With HSE06, we obtain for trigonal Bi4 Si1 Te7 (P-3m1) (8 GPa) a calculated smallest direct gap of 0.337 eV. With HSE03, we obtain for Mn4Pt5 (I4/mmm) (remark: not the ground state) a magnetic moment of 2.04 μB per atom. With PET-OMat-S (machine-learned potential), we obtain for Ga3AlSbAs3 (P3m1) a bulk modulus of 54 GPa. When S (amorphous, glassy) is measured, the bulk modulus is 7.9 GPa (273 K). Calculations on cubic sulfur (Pm-3m) with vdW-DF3-opt1 yield a bulk modulus of 93 GPa. With r2SCAN+rVV10, we obtain for Zr4TiMg5 (P4/mmm) (+2% biaxial strain in the (001) plane, other dimensions held) a density of states within about 0.2 eV of the Fermi level of 0.643 states/eV per atom. Calculations on orthorhombic Cs1 Na1 Pd1 Se2 (Imm2) with r2SCAN yield a volume of 29.6 Å³ per atom. Calculations on monoclinic Ir1 Mn2 O4 (P2/m) with HSE06 yield a largest spin moment on one atom of 4.433 μB. With PBEsol+DMFT, we obtain for orthorhombic Ca1 Cu2 O3 (Cmmm) a largest lasting moment of a d shell in the paramagnet of 0.788 μB and a largest instantaneous moment of a d shell of 0.918 μB. In experiments on unstrained GeO2 (P42/mnm), the volume is 9.21 Å³/atom (diffraction). With r2SCAN, we obtain for alpha-PbO2-type germania ((010)-plane biaxial strain: -3%) a volume of 8.9 Å³ per atom. Calculations on Ti2Ni2SiGe (P21/m) (at 12 GPa) with SG4 (remark: doubtful: the average over energy may be far from the value at the Fermi level itself, and can even change the other way) yield a density of states within about 0.4 eV of the Fermi level of 0.496 states/eV per atom. With PBEsol, we obtain for cubic strontium hexaboride (Pm-3m) a bulk modulus of 152 GPa. Calculations on rhombohedral K1 Pr1 S2 (R-3m) ((0001)-plane biaxial strain: +0.8%) with r2SCAN yield a calculated band gap of 0.00 eV. Calculations on orthorhombic carbon tetraiodide (Fdd2) with LDA (remark: doubtful: it includes the strain energy of another functional's geometry) yield a formation energy of 0.20 eV per atom. With PET-OMAD-S (machine-learned potential), we obtain for tetragonal Pb1 Pd5 Sn1 (P4/mmm) a volume of 17.5 Å³ per atom. With HISS, we obtain for tetragonal Hf1 Te1 (P4/nmm) ((001)-plane biaxial strain: +2.4%) a calculated band gap of 0.00 eV. With SOGGA, we obtain for trigonal Ni1 Pd1 Si1 Sr1 (P-3m1) a formation energy of -0.58 eV per atom. With r2SCAN, we obtain for tetragonal Al2 La1 Pd4 (I4/mmm) a lattice constant a of 6.683 Å, a lattice constant c of 5.437 Å, a density of 8.460 g/cm³ and a mean distance to the nearest neighbour of 2.733 Å. With LDA, we obtain for tetragonal Al5 Co4 Pd1 (P4/mmm) a density of states within about 0.2 eV of the Fermi level of 0.375 states/eV per atom. Calculations on KSnTe2 (I4/mcm) with SevenNet-l3i5 (machine-learned potential) yield a volume of 35.0 Å³ per atom. Calculations on Mg3Pb3Cu4In4 (Cm) (Cm order with 38% unlike pairs) with PBEsol yield a density of states within about 0.4 eV of the Fermi level of 0.356 states/eV per atom. Calculations on tetragonal vanadium disilicide (I4/mmm) with r2SCAN+SOC yield a density of states within about 0.2 eV of the Fermi level of 0.378 states/eV per atom. Calculations on orthorhombic Al5 Co2 Ir1 Ni1 Ru1 (Amm2) with MACE-MPA-0 (machine-learned potential) yield a volume of 12.6 Å³ per atom. Calculations on cubic Cd1 Li2 Tl1 (F-43m) with r2SCAN (remark: without LO-TO splitting) yield a highest zone-center phonon of 296 cm⁻¹. Calculations on triclinic As2 Fe2 Se1 Te1 (P-1) with r2SCAN+rVV10 (remark: doubtful) yield a hole mass (harmonic mean over directions) of 1.226 m_e.